Calculated properties

Task: estimate the GGA-PBEsol result for SrHfMo2P6 in Pma2.
Answer: formation energy -0.7 eV atom⁻¹

Task: estimate the optB88-vdW result for Y₂TaSbO₈ in Cm (remark: doubtful).
Answer: hole effective mass (harmonic mean over directions) 2.101 m_e

Q: What does GGA-PBE give for Pb₂MgSe₃ in P-3m1?
A: The V/N is 27 Å3/atom.

Q: What does PET-OMat-S+D3(BJ) (machine-learned potential) give for a sheet of Ga₂TeSe (+1.5% uniaxial strain along a shortest lattice vector)?
A: The lowest ω_opt(Γ) (< 0 if imaginary) is 45.43 cm^-1.

Task: estimate the MACE-MPA-0 (machine-learned potential) result for Al₂GeSiO₇ in Cm (remark: without LO-TO splitting).
Answer: highest-frequency Γ mode without LO–TO splitting 1081 cm^-1

Task: estimate the GGA-PBE result for Ru₃Rh in Pm-3m.
Answer: V/N 14 Å3/atom

Task: estimate the SevenNet-0 (machine-learned potential) result for Au₅CuSn₆ in P-3m1.
Answer: lowest ω_opt(Γ) (< 0 if imaginary) 20.38 cm^-1

Q: What does GGA-PBE give for In2GaAlO6 in P-6m2 (at 9 GPa)?
A: The V/N is 11 Å3/atom.

Task: estimate the GGA-PBEsol result for beta-tin Si in I41/amd.
Answer: V/N 15 Å3/atom
In the lab, Si (Fd-3m) shows a volume of 20.02 Å³/atom (298 K, diffraction).

Task: estimate the PBE+U result for RbK₂GdS₃ in P2₁3.
Answer: V/N 30 Å3/atom

Q: What does rVV10+U give for BaSrZrHfO₆ in Pmmm?
A: The V/N is 15 Å3/atom.

Task: estimate the GW (G0W0@PBEsol) result for GaAl₃Sb₂As₂ in Pm.
Answer: calculated band gap Eg 1.0 eV